VO2(B) (C2/m, No. 12), (001) surface plane, 6.2 Å film by r2SCAN meta-GGA → calculated band gap E_g 0.00 eV [measured: VO2 (C2/m): band gap = 0.6 eV (give or take 0.1, in a phase that strain holds, at an unstated temperature, by infrared spectroscopy and ellipsometry, on a twinned crystal)]
SnSi5 (P3m1, No. 156) by DFT (PBE) → a-axis length 4.001 angstrom, length of lattice vector c 9.852 angstrom, calculated density 3.151 g/cm3, avg. NN distance r_NN 2.401 angstrom, mean interatomic distance between tin and its 4 nearest neighbouring atoms 2.550 angstrom
ScCl3 (R-3), sheet, 4 layers by r2SCAN+rVV10 → E_vac − E_CBM 4.25 eV
Cs2AgYBr6 (Fm-3m, No. 225), neutral H interstitial defect, 30-atom cell by DFT (PBEsol) → net magnetic moment of the simulation cell (spin only) 1 μB, maximum local spin moment 0.722 μB
In3GaP4 (Cm), (010) surface, 8.1 Å film by r2SCAN meta-GGA → γ_surf 0.63 J m⁻²
ordered Sn0.75Si0.25(110) surface (I-42d, No. 122), 8.4 Å film by DFT-LDA → density of states within about 0.2 eV of the Fermi energy 0.426 states/eV per atom
In2Ga2AsSb3 (R3m), neutral Ga vacancy (next to 1 As and 3 Sb), 32-atom cell by DFT (PBE) → density of states within about 0.4 eV of the Fermi energy 0.284 states/eV per atom
Lu2PtCoSb2 (R3m, No. 160) by MACE-MPA-0 (machine-learned potential) → volume per atom 21.6 Å^3/atom
GaAlN2 (C222), neutral Ga-on-Al antisite, under -1.5% of biaxial strain in the (110) plane ({100} on the underlying cubic axes), 32-atom cell by DFT (PBEsol) → calculated widest band gap in the vicinity of the Fermi level 2.751 eV, calculated energy separation between the highest filled and lowest empty states 2.751 eV
GeSi5 (P-1, No. 2), C atom occupying a Ge lattice site, 1 in 4 by PBE0@PBE → calculated widest band gap in the vicinity of the Fermi level 1.356 eV, calculated energy separation between the highest filled and lowest empty states 1.356 eV
ordered Ta1.5Nb1.5W (Pmmm, No. 47) by optB88-vdW → density of states within about 0.4 eV of the Fermi energy 1.107 states/eV per atom, alloy formation enthalpy from the Pmmm parent compounds Ta3W5 and Ta3Nb5 10.11 meV atom⁻¹
Mg3S2Se (P-3m1, No. 164), Te atom occupying a Se lattice site, 1 in 4 by RPBE (remark: doubtful: it includes the strain energy of another functional's geometry) → substitution energy E_sub 1.24 eV